DFT results

Formula, Symmetry, Case, Theory, Result, observed
Mn₂BeSi₃ (manganese beryllium silicide), I4₁md, -, r2SCAN, formation energy from the elements -0.28 eV per atom, -
AgInSn₂Se₂S₄, I4₁/amd, -, r2SCAN, net magnetization 0.00 μB/atom, -
ZnV₂O₄ (zinc vanadium oxide), I4₁/a, -, r2SCAN+U, bulk modulus B 188 GPa, -
NdZnSbO, P4/nmm, -, HSE06, cell volume per atom 20.9 A^3/atom, -
Sc₂CI, P6₃/mmc, face: (0 0 1), r2SCAN+rVV10, A({0001})/A_total from the Wulff construction 42 %, -
Ga₂Ti₄₃O₂₂ (gallium titanium oxide), P3m1, -, r2SCAN, formation energy from the elements -1.93 eV per atom, -
Be₁₂GeSi₈B₃C₉N₃, P31m, interstitial H, "r2SCAN, against HSE06's band edges", formation energy of H_i⁺ at the VBM 2.70 eV, -
VMoO₅ (vanadium molybdenum oxide), Pnma, -, r2SCAN+U, density 3.66 g/cc; decomposition energy (negative if stable) 48 meV per atom, -
BeAl₂O₄ (beryllium aluminum oxide), Fd-3m, -, r2SCAN+rVV10, bulk modulus B 229 GPa, "BeAl2O4 (chrysoberyl, Pnma): bulk modulus = 242 GPa (single crystal, isothermal, pressure derivative assumed 4, static compression)"
Nd₂O₃ (neodymium oxide), P-3m1, (01-12) slab, r2SCAN, surface energy σ 1.06 J/m², -
Ba₁₆Sr₇HgU₈O₄₈, I4/mmm, -, r2SCAN, formation energy from the elements -3.20 eV per atom, -
Lu₂Mo₃O₁₂ (lutetium molybdenum oxide), C2/c, -, HSE06, calculated smallest direct gap 4.59 eV, -
KHf₃Ti₆Sn₂Bi₃, C2/m, -, "r2SCAN, with faces that a learned potential relaxed and DFT didn't", formation energy of a 5 nm nanoparticle from MLIP-relaxed slabs (no DFT relaxation) -0.202 eV per atom, -
PbCu₇W₈O₃₂ (lead copper tungsten oxide), P1, -, r2SCAN+U, density 7.83 g/cc; decomposition energy (negative if stable) 29 meV per atom, -
V2SiO4, Imma, -, r2SCAN, cell volume per atom 10.1 A^3/atom, -
Ca₂NiAl₄Si₂ (calcium nickel aluminum silicide), I4/mmm, -, r2SCAN, density 3.00 g/cc; decomposition energy (negative if stable) -45 meV per atom; cohesive energy per atom 4.14 eV per atom; electronic density of states at the Fermi level N(EF) 0.32 per eV per atom, -
KNa₂LaPd₆B₂, P6/mmm, -, r2SCAN, bulk modulus B 66 GPa, -
SrLuMgGa₂Se₆F, P312, (11-24) slab, r2SCAN+rVV10, surface energy σ 0.59 J/m², -
Cs₈LaIr₇O₂₄ (cesium lanthanum iridium oxide), R-3m, -, r2SCAN, formation energy from the elements -1.37 eV per atom, -
Ni-Hg-Al compound Ni₃Hg₂Al₂, I4/mmm, -, r2SCAN, net magnetization 0.00 μB/atom, -
CuV₃O₈ (copper vanadium oxide), P-1, -, r2SCAN+rVV10, bulk modulus B 62 GPa, -
Ag₃₂IrO₁₆N₁₅S₈, P1, -, r2SCANh, net magnetization 0.00 μB/atom, -
Ba₃Sr₃CuSb₂ (barium strontium copper antimonide), P-62m, (0001) slab, r2SCAN, surface energy σ 0.47 J/m², -
Ni-Cu-Al compound Ni₂CuAl₅, R-3m, -, r2SCAN, formation energy from the elements -0.47 eV per atom, -
FeReO5, P4/n, -, r2SCAN+U+rVV10, density 6.10 g/cc; decomposition energy (negative if stable) 51 meV per atom, -
α-GaO(OH), Pnma, -, r2SCAN+rVV10, shear modulus 85 GPa; Young's modulus 214 GPa, -
MgZnSiO₄, P4₁22, interstitial Au, "the study of a defect (r2SCAN, against HSE06's band edges)", "E_form (mid-gap Fermi level, growth conditions favoring the defect) 5.80 eV; E_f(Au_i) at EF = E_VBM + Eg/2 with μ_Au at its elemental value 5.80 eV", -
SnMoO₄F₂, P-1, -, HSEsol, calculated band-gap energy 4.51 eV, -
Ba₂₄AgIn₁₆P₃₁ (barium silver indium phosphide), P1, -, r2SCAN, formation energy from the elements -0.99 eV per atom, -
Hf₁₅Ge₁₆ (hafnium germanide), Cm, (110) slab, the study of adsorption in HSE06+D4 (starting from r2SCAN's structures), ΔE_ads of N (HSE06-D4) -1.11 eV, -
KNb₁₂C₈Se₈, P-3m1, -, r2SCAN, bulk modulus B 60 GPa, -
BaNi₂(AsO₄)₂, R-3, -, r2SCAN, maximum local magnetic moment 1.66 μB; μ0M 0.00 T; FM stabilisation energy against the most favourable competing order -7 meV per magnetic atom, "ordered moment = 2 μB (for Ni, 4.2 K, neutron diffraction)"